{"formula": "WInO4", "sg": "P-3m1", "xc": "DFT-r2SCAN", "remark": "doubtful", "reciprocal of the direction-averaged inverse hole effective mass [m₀]": 3.105}
{"formula": "S2W", "sg": "P-6m2, no. 187", "case": "P = 3 GPa", "xc": "r²SCAN+D3(BJ)", "reciprocal of the direction-averaged inverse hole effective mass [m₀]": 0.783, "lab value": "S2W (single-layer 2H, P63/mmc): hole mass = 0.45 m_e (monolayer, doped, 85 K, ARPES)"}
{"formula": "NiAs-type BaO", "sg": "P6_3/mmc, no. 194", "case": "P = 12 GPa", "xc": "DFT-PBEsol", "remark": "doubtful: two programs disagree under PBEsol", "reciprocal of the direction-averaged inverse hole effective mass [m₀]": 1.012}
{"formula": "ordered Zr0.5Ti0.5O2", "sg": "P-42_1m, no. 113", "xc": "DFT-PBEsol", "reciprocal of the direction-averaged inverse hole effective mass [m₀]": 2.387}